Computed values

With LDA, we obtain for rhombohedral Ag1 Cu1 Ni4 Sn2 (R-3m) (+2.25% uniaxial deformation along [0001]) a computed band gap of 0.00 eV. With GLLB-SC, we obtain for hexagonal Si1 Sn1 (P63mc) a computed band gap of 0.52 eV. With r2SCAN, we obtain for orthorhombic Cd1 O4 Se1 (Cmcm) (+1.5% uniaxial deformation along [100]) a computed band gap of 2.65 eV. Calculations on SrHfO3 (Cmcm) (+1% uniaxial strain along [100], other dimensions held) with HSE06@PBE yield a computed band gap of 5.72 eV. Experiment gives unstrained SrHfO3 (cubic perovskite, Pm-3m) a band gap of 6.1 eV. With r²SCAN+D4, we obtain for η2-AlCu (+1% equibiaxial strain in (001)) a computed band gap of 0.00 eV. Experimentally, unstrained AlCu (C2/m) has a band gap of 0 eV (metallic, no gap). With PBE, we obtain for rhombohedral Al2 As1 N1 (R3m) (constrained to the Al2NP lattice) a computed band gap of 0.00 eV. Calculations on rhombohedral Mo1 Se1 Te1 (R3m) with PBEsol yield a computed band gap of 0.54 eV. Calculations on FeIr2Sn3 (Cmmm) (on the lattice of FeCo2Sn3) with PBE yield a computed band gap of 0.00 eV. With HSE03, we obtain for rhombohedral In2 La1 Lu1 O6 (R32) a computed band gap of 3.98 eV. With PBEsol, we obtain for In3Al2BN6 (Cm) (on the lattice of Ga3Al2BN6) a computed band gap of 1.41 eV. With PBE, we obtain for monoclinic Cu5 Na3 O4 (Cm) (-2.4% equibiaxial strain in (001)) a computed band gap of 0.72 eV. Calculations on tetragonal Cu1 Ga3 Sm1 (I-4m2) with PBE yield a computed band gap of 0.00 eV. Calculations on orthorhombic I1 In1 (Cmcm) (at 3 gigapascals) with PBE yield a computed band gap of 0.67 eV. Calculations on hexagonal Ba2 Cs1 I2 P1 (P-6m2) (+2.25% shear deformation between [0001] and [11-20]) with GW (G0W0@PBEsol) yield a computed band gap of 2.00 eV. With PBE, we obtain for orthorhombic Ag5 Cl2 P1 S4 (Amm2) (+3.38% shear deformation between [001] and [100]) a computed band gap of 1.46 eV. As measured, unstrained Ag5 Cl2 P1 S4 (Amm2) has an optical gap of 2.71 eV (at room temperature, by diffuse reflectance). Calculations on trigonal In8 S1 Se6 W1 (P3m1) with HSE06 yield a computed band gap of 0.00 eV.